ordered Hf0.5Ti0.5O2 (Pmn21)
functional: PBEsol
mean atomic volume: 18.5 Å3/atom

Nb2TaCN2 (P-6m2), ε_biax = +3% in the (0001) plane
functional: PBEsol
mean atomic volume: 11.4 Å3/atom

ordered Ge0.125Si0.875 (Amm2)
functional: r2SCAN
mean atomic volume: 20.4 Å3/atom

Ni4SeTe3 (P-3m1), P-3m1 order with 50% unlike pairs
functional: MACE-MPA-0 (machine-learned potential)
mean atomic volume: 18.0 Å3/atom

stannite Cu2CdGeSe4 (I-42m), -0.75% biaxial strain in the (110) plane
functional: r2SCAN
mean atomic volume: 22.9 Å3/atom

A-type La2O3, ε_biax = +1.5% in the (0001) plane
functional: revPBE
mean atomic volume: 17.2 Å3/atom
measured: unstrained La2O3 (Ia-3): volume = 18.62 Å³/atom (diffraction)

Ge9C (Imm2)
functional: GFN1-xTB (tight binding)
mean atomic volume: 21.7 Å3/atom

orthorhombic FeSe (Cmme), -0.75% biaxial strain in the (001) plane
functional: rVV10
mean atomic volume: 19.2 Å3/atom
measured: unstrained FeSe (P4/nmm): volume = 19.68 Å³/atom (293 K, diffraction)

Rh4NbTi (F-43m)
functional: MACE-MPA-0 (machine-learned potential)
mean atomic volume: 15.5 Å3/atom

Ga2BaH2 (P-3m1)
functional: r²SCAN+rVV10
mean atomic volume: 17.2 Å3/atom
measured: volume = 17.40 Å³/atom (diffraction)

L12 Ni3Ge (Pm-3m)
functional: PET-OMat-S (machine-learned potential)
mean atomic volume: 11.4 Å3/atom

Cr (Im-3m)
functional: r2SCAN
mean atomic volume: 11.2 Å3/atom
measured: volume = 11.99 Å³/atom (diffraction)

PbYPS (P4/mmm)
functional: PW91
mean atomic volume: 24.5 Å3/atom

ordered PtRuGe0.5Si1.5 (Pm)
functional: PBE
mean atomic volume: 14.8 Å3/atom

ordered Si0.5Sn0.5 (I-4m2)
functional: PBE
mean atomic volume: 21.8 Å3/atom

PtSi (P63mc)
functional: PBEsol
mean atomic volume: 18.9 Å3/atom
measured: PtSi (Pnma): volume = 14.79 Å³/atom (diffraction)

MoZrN2 (P-6m2), ε_biax = -0.5% in the (0001) plane
functional: PBEsol
mean atomic volume: 10.7 Å3/atom

Cu2Sb (P4/nmm), ε_biax = +0.75% in the (001) plane
functional: PET-OMAD-S (machine-learned potential)
mean atomic volume: 15.9 Å3/atom
measured: unstrained Cu2Sb (P4/nmm): volume = 16.28 Å³/atom (diffraction)

CoCaO3 (Pm-3m), 12 GPa
functional: MACE-MPA-0 (machine-learned potential)
mean atomic volume: 10.0 Å3/atom

CuAu-ordered Al0.5Ga0.5As, ε_biax = -1.5% in the (110) plane
functional: PBE+D3
mean atomic volume: 22.9 Å3/atom

Ag3La3Si2Ge (P-6)
functional: r2SCAN
mean atomic volume: 23.1 Å3/atom

ordered Ga0.625Al0.375N (P3m1)
functional: PBE
mean atomic volume: 11.3 Å3/atom

FePt (Pm-3m)
functional: PET-OMat-S (machine-learned potential)
remark: not the ground state
mean atomic volume: 14.2 Å3/atom
measured: FePt (P4/mmm): volume = 13.70 Å³/atom (diffraction)

ZrSeTe (P63mc)
functional: r²SCAN+D3(BJ)
mean atomic volume: 28.5 Å3/atom